First-principles data

Within DFT-r2SCAN, Cu4Rh2NiAl7 (C2/m, monoclinic) is found to have a mean distance between the Cu site and its first-shell neighbors of 2.670 Å.

LiAg2TaSe4 (I-4) (-4.5% uniaxial strain along [100], other dimensions held) was studied in DFT-PBEsol (remark: doubtful), where its hole effective mass (harmonic mean over directions) equals 1.448 m_0.

Within vdW-DF2, GeC2As4 (Pn-3m, cubic) is found to have an electronic DOS in a window of about ±0.4 eV centered on the Fermi energy of 0.847 states/eV per atom.

Within rev-vdW-DF2, CuS2C2O6F6 (P-1, triclinic) (-0.5% [010] uniaxial strain) is found to have an atomic volume of 12.6 Å^3/atom. Measurements on unstrained CuS2C2O6F6 (P-1) find a volume of 13.02 Å³/atom (diffraction).

Within DFT-PBEsol, BaSrAl4O8 (P1, triclinic) is found to have an atomic volume of 14.3 Å^3/atom.

Cl (Cmce) was studied in HSE06+D3, where its calculated Eg equals 4.39 eV.

Ba2WO5 (Pnma, orthorhombic) (+1% biaxial strain parallel to (001)) was studied in DFT-PBEsol, where its E_strain equals 1.198 meV/atom and its average of the two in-plane principal stresses (tension taken as positive) equals 1.471 GPa.

HgIrF6 (R-3, rhombohedral) was studied in TM, where its net magnetization equals 0.12 μ_B/atom.

Within DFT-PBEsol, TiNb11 (Cmmm) (-3% uniaxial strain along [100]) is found to have an electronic DOS in a window of about ±0.4 eV centered on the Fermi energy of 1.414 states/eV per atom.

YFe2Al2 (I4/mmm, tetragonal) was studied in DFT-HSE06 (remark: doubtful: it relaxed to a cell whose proportions differ from the given one's by over 8%), where its atomic volume equals 18.3 Å^3/atom.

Within DFT-PBEsol, Ca6SiGe5 (C2, monoclinic) is found to have a heat of formation of -0.68 eV atom⁻¹.

Within DFT-HSE06, Ga2Al3AsSb4 (Cm, monoclinic) (+2% uniaxial deformation along [010], cell otherwise fixed) is found to have a calculated Eg of 1.04 eV.

Within OFR2, Nb2Pt2Se5Te3 (P3m1, trigonal) is found to have an electronic DOS in a window of about ±0.4 eV centered on the Fermi energy of 0.486 states/eV per atom.

Within DFT-HSE06, CsTiSe2 (C2/c, monoclinic) is found to have a shortest Cs–neighbor distance in the first coordination shell of 3.842 Å and a longest center-to-vertex distance in the Cs coordination polyhedron of 3.982 Å.

Sc2CuAgO4 (P-6m2, hexagonal) was studied in MACE-MPA-0 (machine-learned potential), where its C44 equals 12.04 GPa and its Poisson's ratio from the Hill-averaged bulk and shear moduli equals 0.366.

Within WC, CdMoF6 (R-3, rhombohedral) (-0.8% biaxial strain parallel to (0001)) is found to have a calculated Eg of 0.00 eV.

SrAg5 (F-43m, cubic) was studied in DFT-r2SCAN, where its atomic volume equals 20.9 Å^3/atom. In experiments on SrAg5 (P6/mmm), the volume is 21.29 Å³/atom (diffraction).

Within DFT-PBEsol, ScAlO3 (R-3) is found to have an elastic Debye temperature θD of 771.4 K.

Cu2Ag (C2/m, monoclinic) was studied in PET-OMat-S (machine-learned potential), where its heat of formation equals 0.07 eV atom⁻¹.

Within DFT-r2SCAN, BAl6P2As5 (Imm2) (+0.5% biaxial strain in the (001) plane) is found to have a calculated Eg of 0.96 eV.

Hf3TaS2Te5Se (Pm, monoclinic) (+1.5% biaxial strain parallel to (010)) was studied in MS-B86bl, where its electronic DOS in a window of about ±0.4 eV centered on the Fermi energy equals 0.383 states/eV per atom.

HgCd4SSe4 (R3m, rhombohedral) was studied in Stillinger-Weber (force field) (remark: without LO-TO splitting), where its maximum zone-center phonon frequency (no LO-TO splitting) equals 358 cm^-1.

UAsSe (P4/nmm) was studied in MACE-MPA-0 (machine-learned potential), where its atomic volume equals 21.8 Å^3/atom. As measured, it has a volume of 22.11 Å³/atom (diffraction).

Within DFT-r2SCAN, MnGe (Pm-3m) (remark: doubtful: the cell is unstable against strain in DFT) is found to have a C11 of 3.39 GPa, a C12 of 94.28 GPa and a C44 of -67.24 GPa.